DFT results

[SCAN] rutile-type O₂Ru: mean atomic volume = 10 A^3/atom [measured: volume 10.46 Å³/atom (diffraction)]
[hybrid DFT (HSE06)] CoCuO4 [I41md]: enthalpy of formation = -0.3 eV per atom
[rMS-RPBEl] Ag2PdAuSn2 [P4/nmm]: electronic DOS in a window of about ±0.4 eV centered on the Fermi energy = 0.323 states/eV per atom
[r2SCAN+D4] C3Cl3N3 [C2/c], at 8 GPa: direction-averaged hole mass mh (harmonic mean) = 1.231 m₀
[WC] SrRh2S6 [P-31m]: electronic DOS in a window of about ±0.2 eV centered on the Fermi energy = 0.433 states/eV per atom
[DFT (PBEsol)] trigonal S₂TiV [P3̄m1, no. 164]: electronic DOS in a window of about ±0.4 eV centered on the Fermi energy = 0.675 states/eV per atom, ΔE relative to the P3̄1m configuration = -0.516 meV/atom
[DFT (r2SCAN)] monoclinic CoO₆RuSr₂ [C2/m, no. 12] (remark: doubtful: it includes the strain energy of another functional's geometry): enthalpy of formation = -2.0 eV per atom
[PET-MAD-S 1.6 (machine-learned potential)] tetragonal BaBiCa [P4/nmm, no. 129] (remark: without LO-TO splitting): highest phonon wavenumber at q = 0 (without LO–TO splitting) = 186 1/cm